Calculated properties

ordered HgS₀.₂₅Se₀.₇₅ in Pmn2₁
functional: HSE
remark: doubtful: the k-mesh, or the interpolation on it, may be too coarse
calculated maximum gap around the Fermi energy: 0.272 eV

β-MgMoO₄, Ge_O (site 2 of 5), 1 in every 32 substituted
functional: HSE
calculated maximum gap around the Fermi energy: 1.627 eV
calculated energy separation between the highest filled and lowest empty states: 1.196 eV
total spin moment ms of the cell: 2 Bohr magnetons
experimental value: MgMoO4 (C2/m): optical gap 4.97 eV (the energy at which the edge's Urbach tails converge, from 100 to 500 K, by optical absorption, on a single crystal)